Computed values

* ordered Mg0.2Zn0.8Se (Pmn2_1, orthorhombic), ion: Mn2+: a hybrid's calculation of manganese's light (HSE06 ΔSCF on r2SCAN+U's structure, scaled to measurement) Mn²⁺ photoluminescence (PL) energy 1.8 eV
* double perovskite Sr2CdWO6 (P2_1/c, monoclinic): a hybrid's calculation of manganese's light (HSE06 ΔSCF on r2SCAN+U's structure, scaled to measurement) Mn²⁺ photoluminescence (PL) energy 1.81 eV